compound; space group; experimental value; theory; remark; ratio of bulk to shear moduli (K/G); longitudinal wave velocity [km s⁻¹]; transverse sound velocity [km s⁻¹]; Debye velocity [km s⁻¹]; θ_Debye [K]; glass limit of κ_lat [W m-1 K-1]
Mg6PtAg2; P-3m1; -; r2SCAN; metallic, and in good metals electrons carry most of the heat; 2.24; 4.19; 2.21; 2.47; 278; 0.68
SmZnGa; P63/mmc; -; r2SCAN; metallic, and in good metals electrons carry most of the heat; 1.30; 4.56; 2.81; 3.10; 334; 0.74
Sr2Pt3; Immm; -; r2SCAN; metallic, and in good metals electrons carry most of the heat; 2.51; 3.61; 1.84; 2.06; 216; 0.50
Sc6CS2; P21/c; -; r2SCAN; metallic, and in good metals electrons carry most of the heat; 1.57; 6.66; 3.91; 4.33; 486; 1.1
HfTiIr6; P4/mmm; -; r2SCAN; metallic, and in good metals electrons carry most of the heat; 1.77; 5.29; 3.00; 3.34; 405; 1.0
LaAgMo2O8; I-4; -; r2SCAN; -; 2.92; 4.60; 2.23; 2.50; 310; 0.87
BaCu2SnSe4; Ama2; Debye temperature = 210 K (polycrystal, calorimetric, Cp/T against T^2); r2SCAN+rVV10; -; 1.93; 3.65; 2.02; 2.25; 226; 0.49
B2 GdRh; -; Debye temperature = 198 K (CsCl type, polycrystal, calorimetric, heat pulse calorimetry); r2SCAN; metallic, and in good metals electrons carry most of the heat; 3.32; 3.81; 1.76; 1.99; 216; 0.55
PdSe2O5; C2/c; -; r2SCAN+rVV10; -; 1.57; 3.25; 1.91; 2.12; 259; 0.67
BiAsO3; P21/m; -; r2SCAN+rVV10; -; 1.70; 3.01; 1.73; 1.92; 226; 0.56
Co2Ni9Zn; P4/mmm; -; r2SCAN; metallic, and in good metals electrons carry most of the heat; 2.16; 6.05; 3.24; 3.62; 488; 1.4
GeIrS; P21/c; -; r2SCAN; -; 1.60; 5.40; 3.15; 3.50; 408; 1.0
Hf2NiPtCu2Al2; P-4m2; -; r2SCAN; metallic, and in good metals electrons carry most of the heat; 3.80; 4.53; 2.00; 2.26; 273; 0.78
La5Y3O12; I212121; -; r2SCAN; -; 2.62; 5.82; 2.93; 3.28; 380; 0.98
Sn3Te2Se; C2/c; -; r2SCAN+rVV10; -; 1.65; 3.70; 2.14; 2.38; 228; 0.46
Sr3Ir2As4; C2/m; -; r2SCAN; metallic, and in good metals electrons carry most of the heat; 1.79; 3.44; 1.94; 2.16; 224; 0.49